BeSe [P42/mnm, #136] by DFT-r2SCAN => bulk modulus 74 GPa; vs experimental value: BeSe (F-43m): bulk modulus 92.2 GPa
YNbO4 [P2/c], at 7.5 GPa by AM05 => volume 12 Å³/atom; vs experimental value: YNbO4 (C2/c) at ambient pressure: volume 12.36 Å³/atom (diffraction)
Hf2ZnN [R-3m, #166], under biaxial strain of +2.4% in the (0001) plane by DFT-PBEsol => density of states within about 0.2 eV of the Fermi level 0.398 states/eV per atom, mean Fermi velocity 4.446 10⁵ m/s, energy relative to the unstrained cell 15.13 meV/atom, mean in-plane stress, positive in tension 6.712 GPa
AuAlS2 [C2/c, #15], under biaxial strain of -1.5% in the (001) plane by DFT-PBEsol (remark: doubtful) => mean electronic relative permittivity 9.147, long-wavelength refractive index (mean over directions) 3.024
CaLaPdZn [Amm2, #38] by DFT-PBEsol => energy of formation -0.5 eV/atom
GaAlS3 [Cc] by DFT-r2SCAN => hole mass (harmonic mean over directions) 1.421 m_e, shear modulus (Hill average) 26.00 GPa, Young's modulus (Hill average) 63.33 GPa, Poisson's ratio (Hill average) 0.218, longitudinal speed of sound in a polycrystal 4.965 km/s, transverse speed of sound in a polycrystal 2.981 km/s
Ti4GaAlN2 [P-6m2, #187] by DFT-r2SCAN => density of states within about 0.2 eV of the Fermi level 0.424 states/eV per atom
NaCdIrH6 [F-43m, #216] by DFT-HSE06 => lattice constant a 6.957 Å, density 6.583 g/cm³, mean distance to the nearest neighbour 1.837 Å, shortest distance from Cd to its first shell of neighbours 2.461 Å, longest distance from Cd to its first shell of neighbours 2.461 Å